[r2SCAN+U] Fe3O4 in P41: calculated minimum direct energy gap = 1.11 eV
[DFT-r2SCAN] Sn in P4_2/ncm, #138: calculated minimum direct energy gap = 0.30 eV [experiment: Sn (Fd-3m): band gap 0 eV (at an unstated temperature)]
[r2SCAN+U] CrOsTcO6 in R3: calculated minimum direct energy gap = 1.00 eV
[DFT-HSE06] Ca3AsN in Pnma, #62: calculated minimum direct energy gap = 1.70 eV, bandgap calculated with spin–orbit coupling (SOC) = 1.66 eV
[DFT-HSE06] AgIn2AsS2 in I-4m2, #119: calculated minimum direct energy gap = 0.80 eV
[DFT-r2SCAN] CsBiOF4 in Pmma: calculated minimum direct energy gap = 2.27 eV
[r2SCAN+rVV10] Y3(C6N9)(CN2)3 in C2/m, #12: calculated minimum direct energy gap = 2.83 eV
[DFT-HSE06] Na4Cu2NiF10 in P-1, #2: calculated minimum direct energy gap = 4.25 eV